Computed values

1. CuInSiTe₄ (I-4), S_Te, 1 of 20 replaced: HSE a-axis lattice constant 6.248 angstrom, lattice parameter c 11.24 angstrom, mean dopant–neighbour distance over the 3 closest atoms 2.356 angstrom, change in average atomic volume -1.581 %
2. Ag₃CuCl₄ (I-42m): GGA-PBEsol a-axis lattice constant 5.737 angstrom, lattice parameter c 11.41 angstrom
3. ordered PbS₀.₅Se₀.₅ (Cmmm): HSE a-axis lattice constant 8.581 angstrom, length of lattice vector b 12.15 angstrom, lattice parameter c 8.585 angstrom
4. Ba4Au2AsP (P2/m): r²SCAN a-axis lattice constant 8.105 angstrom, length of lattice vector b 4.761 angstrom, lattice parameter c 8.247 angstrom
5. Pd₅Ag₇ (C2/m): r²SCAN a-axis lattice constant 14.70 angstrom, length of lattice vector b 2.841 angstrom, lattice parameter c 10.53 angstrom, crystallographic density D_x 11.00 g/cm^3, mean distance to the closest neighbouring atom 2.815 angstrom, ∠(a, c) of the conventional cell 117.8 °
6. Ca₂Zn₃ (Immm): r²SCAN a-axis lattice constant 4.439 angstrom, length of lattice vector b 5.331 angstrom, lattice parameter c 9.470 angstrom, crystallographic density D_x 4.095 g/cm^3, mean distance to the closest neighbouring atom 2.820 angstrom, minimum nearest-neighbour distance 2.591 angstrom
7. ZrZnInAl (Pmmm), Ag_In, 1 of 8 replaced: r²SCAN a-axis lattice constant 4.115 angstrom, length of lattice vector b 4.166 angstrom, lattice parameter c 4.254 angstrom, mean dopant–neighbour distance over the 12 closest atoms 2.901 angstrom, change in average atomic volume -0.559 %
8. FrLiPo (P4/nmm), Na substituting for Li, 1 in 8: HSE a-axis lattice constant 5.253 angstrom, lattice parameter c 8.657 angstrom, mean dopant–neighbour distance over the 4 closest atoms 3.129 angstrom, change in average atomic volume 1.878 %
9. ordered Sn₀.₈Ge₀.₂Te (I4): HSE a-axis lattice constant 9.940 angstrom, lattice parameter c 6.356 angstrom, crystallographic density D_x 6.269 g/cm^3, mean distance to the closest neighbouring atom 2.965 angstrom, minimum nearest-neighbour distance 2.775 angstrom
10. 2H-gallium monosulfide: r2SCAN+D3(BJ) a-axis lattice constant 3.580 angstrom, lattice parameter c 15.50 angstrom [experiment: a = 3.587, c = 15.504 Å (2H hexagonal (beta), X-ray diffraction)]
11. Na₂ZnGeO₄ (Pc): HSE a-axis lattice constant 5.359 angstrom, length of lattice vector b 5.623 angstrom, lattice parameter c 8.895 angstrom
12. Cu₃AsS₄ (Pmn2₁), Cd_As, 1 of 4 replaced: r²SCAN a-axis lattice constant 7.405 angstrom, length of lattice vector b 6.426 angstrom, lattice parameter c 6.180 angstrom, mean dopant–neighbour distance over the 4 closest atoms 2.483 angstrom, change in average atomic volume 1.565 %